Calculated properties

formula	space group	theory	total magnetic moment per atom [μB/atom]	experimental value
TlLa2NiO6	P21/c	r2SCAN+U	0.10	-
Fe₄Pt intermetallic	I4/m	DFT-r2SCAN	2.38	-
Mn5Fe5Si6	Amm2	DFT-r2SCAN	1.48	-
lithium americium oxide (LiAm₂O₃)	Immm	DFT-r2SCAN	2.17	-
magnesium chromium fluoride (MgCrF₅)	Immm	r2SCAN+U	0.00	-
Cs2TlUI8	P-1	r2SCAN+U	0.00	-
FeCo intermetallic	P3̄m1	DFT-r2SCAN	2.35	Fe0.5Co0.5 (Pm-3m): saturation moment per atom 2.42 μB (magnetization)
chromium selenide (Cr₅Se₈)	C2/m	DFT-r2SCAN	1.08	-
Co2NiGaN	P4/mmm	DFT-r2SCAN	0.43	-
Co₂Pd intermetallic	Pnma	DFT-r2SCAN	1.38	-
Sc₆RhPd₂ intermetallic	Immm	DFT-r2SCAN	0.03	-
K2MnI5	I4mm	r2SCAN+U+rVV10	0.50	-
Mn2PdN	R-3m	DFT-r2SCAN	0.00	-
CeS₄SiTl	P1̄	r2SCAN+rVV10	0.00	-
barium lead neptunium oxide (Ba₂PbNpO₆)	C2/m	DFT-r2SCAN	0.00	-
Ti₄RhPd₃ intermetallic	P4/mmm	DFT-r2SCAN	0.00	-
C₆H₂₄B₂CrN₂	C2/c	r2SCAN+rVV10	0.00	-
magnesium cobalt platinum boride (Mg₂Co₅PtB₂)	P4/mbm	DFT-r2SCAN	0.42	-
MnPt7Si2	I4/mmm	DFT-r2SCAN	0.00	-
norrishite (KLiMn₂O₁₂Si₄)	-	r2SCAN+U	0.00	-
manganese platinum iridium oxide (MnPtIrO₆)	P3̄1c	r2SCAN+U	0.22	-
rubidium neptunium hafnium oxide (Rb₂Np₃HfO₁₂)	R3̄m	r2SCAN+U	0.00	-
Ni15GaGe4	P4/mmm	DFT-r2SCAN	0.09	-
potassium chromium tungsten oxide (K₃CrW₂O₉)	P3̄m1	r2SCAN+U	0.00	-